With r²SCAN, we obtain for CsCuAs (space group C2/m) a formation energy per atom of -0.39 eV atom⁻¹.
Calculations on orthorhombic Cu3TeF8 (space group C222) with r2SCAN-L (remark: doubtful: it includes the strain energy of another functional's geometry) yield a formation energy per atom of -1.52 eV atom⁻¹.
With v2-sregTM, we obtain for hexagonal Ni6ZnGe (nickel zinc germanide) (space group P-6m2) (at the lattice parameters of Ni6ZnSn) a density of electronic states g(E) within roughly 0.2 eV on either side of the Fermi level of 0.954 states/eV per atom, a near-E_F spin polarization of -58.42 % and a maximum local spin moment of 0.300 μ_B.
With r²SCAN, we obtain for tetragonal Cs2TaOI5 (space group I4mm) a mean atomic volume of 43.6 Å³/atom.
Calculations on Zr4Pt2NiPd (space group P1) (P1 order with 56% unlike pairs) with r2SCAN+rVV10 (remark: doubtful: it includes the strain energy of another functional's geometry) yield an energy relative to the ordered Pm structure of -2.455 meV per atom.
With MACE-MPA-0 (machine-learned potential), we obtain for In3GaO (space group Pm-3m) (on the lattice of Y3GaO) a shear modulus (VRH average) of 8.67 GPa, a Young's modulus E in the Hill approximation of 23.91 GPa, a second-order elastic constant C11 of 59.77 GPa, a second-order elastic constant C12 of 19.34 GPa, a second-order elastic constant C44 of 4.51 GPa and a VRH Poisson's ratio of 0.379.
Calculations on tetragonal Ga8P2As4BiSb (space group I-42m) with PET-OMat-S (machine-learned potential) yield a formation energy per atom of -0.24 eV atom⁻¹.
With DD-r2SCANH, we obtain for monoclinic tantalum pentoxide (Ta2O5) (space group C2/m) a calculated direct band gap of 6.137 eV. As measured, Ta2O5 (Amm2) has a band gap of 4.0 eV (powder, diffuse reflectance).
With r2SCAN+rVV10, we obtain for orthorhombic SnH3Cl (space group Cmc21) a directionally averaged hole effective mass (harmonic mean) of 1.706 m₀.
With GGA-PBEsol, we obtain for orthorhombic MnFe2B4 (manganese iron boride) (space group Immm) a mean atomic volume of 7.6 Å³/atom.
With MACE-MPA-0 (machine-learned potential), we obtain for hexagonal intermetallic Fe2CoPd (space group P-6m2) (remark: without LO-TO splitting) a top zone-centre optical mode of 215 cm^-1.
Calculations on orthorhombic Zr2TiPd2Si3 (zirconium titanium palladium silicide) (space group Cmc21) with r2SCAN+rVV10 yield a density of electronic states g(E) within roughly 0.4 eV on either side of the Fermi level of 0.457 states/eV per atom.
With mTASK, we obtain for monoclinic Mg3Al2P4 (magnesium aluminum phosphide) (space group C2/c) (at 3 GPa) a median energy of optical transitions of 6.290 eV.
Calculations on Na2YBiTe4 (space group P2/m) with MACE-MPA-0 (machine-learned potential) (remark: without LO-TO splitting) yield a top zone-centre optical mode of 167 cm^-1.
Calculations on rhombohedral intermetallic CuAu2AgIn2 (space group R3m) with PET-OMat-S (machine-learned potential) (remark: without LO-TO splitting) yield a top zone-centre optical mode of 151 cm^-1.
With r²SCAN, we obtain for cubic intermetallic Ni2CuPb (space group Fm-3m) a mean atomic volume of 13.7 Å³/atom.
With r2SCAN+SOC, we obtain for trigonal intermetallic Au4Ga3Bi3 (space group P3m1) ((0001) biaxial strain, ε = -1%) a density of electronic states g(E) within roughly 0.2 eV on either side of the Fermi level of 0.405 states/eV per atom.
Calculations on C26H10N4O4 (space group P-1) with r2SCAN+D3(BJ) yield a formation energy per atom of 0.03 eV atom⁻¹.
Calculations on Hf2ZrVMn2Si4 (space group Cm) (+1.6% uniaxial strain along [010]) with PET-OMAD-S (machine-learned potential) yield a mean atomic volume of 15.0 Å³/atom.
Calculations on anatase-type zirconia with GGA-PBEsol yield a static dielectric constant of 15.6. As measured, ZrO2 (phase not stated) has a static permittivity of 25 (gate dielectric).
With GFN1-xTB (tight binding), we obtain for cubic intermetallic Ir7Cd (space group Fm-3m) (at the lattice parameters of Ir7Ga) a B_0 of 269 GPa.
Calculations on tetragonal intermetallic VPd (space group P4/mmm) (at the lattice parameters of VAu) with r²SCAN yield an average distance from each atom to its closest neighbor of 2.778 Å and an average nearest-neighbor distance at the 12-coordinate Pd site of 2.824 Å.
Calculations on tetragonal intermetallic ZrNi2In5 (space group I4/mmm) with rMS-RPBEl yield a calculated band gap E_g of 0.00 eV.
Calculations on C22H14N2 (space group P21/c) (at 3 GPa) with HISS yield a calculated band gap E_g of 2.80 eV.